{"compound": "tetragonal ThSb2", "space_group": "P4/nmm", "system": "ε_biax = +1.5% in the (110) plane, all other strains zero", "method": "PET-OMat-S (machine-learned potential)", "strain energy E_s [meV per atom]": 6.880, "mean in-plane stress σ_∥ (positive = tensile) [GPa]": 2.401}
{"compound": "delafossite CuRhO2", "system": "uniaxial [1-100] strain of +1.6%, laterally clamped", "method": "optB88-vdW", "remark": "doubtful", "electron effective mass m* [m0]": 0.56}
{"compound": "trigonal ordered In0.5Al0.5N", "space_group": "P3m1", "system": "uniaxial [0001] strain of -1.5%", "method": "PET-OMat-S (machine-learned potential)", "volume [Å^3/atom]": 13.1}
{"compound": "trigonal ordered TlGaS0.25Se1.75", "space_group": "P3m1", "method": "r2SCAN+D3(BJ)", "mass density [g/cm^3]": 6.441, "⟨d_NN⟩ [Å]": 2.562, "lattice parameter a [Å]": 3.894, "unit cell dimension c [Å]": 33.01, "mean distance between the thallium site and the 4 closest atoms [Å]": 2.657}
{"compound": "hexagonal ordered PdSe0.5Te0.5", "space_group": "P-6m2", "system": "(0001) biaxial strain, ε = +1%", "method": "PBE+SOC", "near-Fermi-level density of states (DOS, window half-width ≈ 0.2 eV) [states/eV per atom]": 0.567}
{"compound": "rhombohedral Hg2Ge2N3Cl3", "space_group": "R3", "method": "r2SCAN+D3(BJ)", "harmonic mean of the directional hole effective masses [m0]": 0.763}
{"compound": "orthorhombic ordered Sn0.5Ge0.5S0.5Se0.5", "space_group": "Pmc21", "method": "rVV10", "volume [Å^3/atom]": 25.6}
{"compound": "trigonal ordered Ga0.5Al0.5N", "space_group": "P3m1", "method": "DFT (PBEsol)", "remark": "without LO-TO splitting", "highest optical phonon frequency at Γ [cm^-1]": 700}
{"compound": "face-centered cubic Co", "lab value": "volume 11.13 Å³/atom (291 K, diffraction)", "method": "PET-OMat-S (machine-learned potential)", "volume [Å^3/atom]": 10.9}
{"compound": "HfSnSe4", "system": "sheet, on the lattice of HfSnS4", "method": "PET-MAD-S 1.6 (machine-learned potential)", "remark": "without LO-TO splitting", "highest optical phonon frequency at Γ [cm^-1]": 261}
{"compound": "beta-MoGe2", "space_group": "I4/mmm", "system": "+2.4% shear strain between [100] and [001]", "method": "r2SCAN meta-GGA", "⟨d_NN⟩ [Å]": 2.660, "shortest Mo–X distance (X in the first shell) [Å]": 2.677, "distance from Mo to its farthest first-shell neighbor [Å]": 2.772}
{"compound": "cubic VC", "lab value": "volume 9.14 Å³/atom (diffraction)", "method": "DFT-LDA", "volume [Å^3/atom]": 8.5}